{"formula": "cubic Laves phase TiBe2", "xc": "r2SCAN", "volume [Å^3/atom]": 11.1}
{"formula": "Ba2LuTaO6", "sg": "Fm-3m", "xc": "r2SCAN", "volume [Å^3/atom]": 14.7}
{"formula": "Ca1 Pt1", "sg": "#194", "xc": "r2SCAN", "volume [Å^3/atom]": 24.1}
{"formula": "Ac1 Cl6 Na1 Rb2", "sg": "#225", "xc": "r2SCAN+rVV10", "volume [Å^3/atom]": 33.2}
{"formula": "Ga1 Li1 O6 Si2", "sg": "#41", "xc": "r2SCAN", "volume [Å^3/atom]": 13.0, "lab value": "Ga1 Li1 O6 Si2 (P21/c): volume 10.08 Å³/atom (250 K, diffraction)"}
{"formula": "(C6H8O4)(Br2)", "sg": "#2", "xc": "r2SCAN+D4", "volume [Å^3/atom]": 12.0}
{"formula": "Cr1 O3 V1", "sg": "#148", "xc": "r2SCAN+U+rVV10", "volume [Å^3/atom]": 9.9}
{"formula": "PuZr2Si2Te2", "sg": "I4/mmm", "xc": "PBE", "volume [Å^3/atom]": 21.9}